DFT results

monoclinic double perovskite Sr2CrSbO6 (#12), 120° spin-spiral state by GGA-PBEsol → largest on-site spin moment 2.692 μ_B, total energy with respect to the solution started from parallel spins 16.40 meV per Cr atom; vs observed: Sr2CrSbO6 (P-1): ordered moment 2.368 μB (for Cr, 2 K, neutron powder diffraction)
FePd7 (Fm-3m) by SevenNet-0 (machine-learned potential) → formation energy -0.03 eV/atom
Ru2NiAl3 (#123), uniaxial [001] strain of +1.6% by LAK → mean density of states in a window of roughly ±0.2 eV centred on EF 0.494 states/eV per atom
Nb4Mn3Fe (#47), (010)-plane biaxial strain: -1.6% by GGA-PBEsol → mean density of states in a window of roughly ±0.2 eV centred on EF 0.637 states/eV per atom, spin polarization P close to the Fermi level 42.05 %, largest on-site spin moment 0.803 μ_B, strain energy 8.055 meV atom⁻¹, avg. in-plane stress (+ = tension) -5.821 GPa
WCo2Ni (#119) by SevenNet-l3i5 (machine-learned potential) → cell volume per atom 11.9 A^3/atom
C12H14Cl2N2O8 (P-1) by r2SCAN+D3(BJ) → formation energy -0.14 eV/atom
HfNb2Pd15Si3 (Cmmm), +0.8% uniaxial strain along [010] by PET-OMAD-S (machine-learned potential) → strain energy 0.641 meV atom⁻¹, axial stress under uniaxial loading (tensile positive) 1.708 GPa
WNi3 (#194) by HSE → calculated E_gap 0.00 eV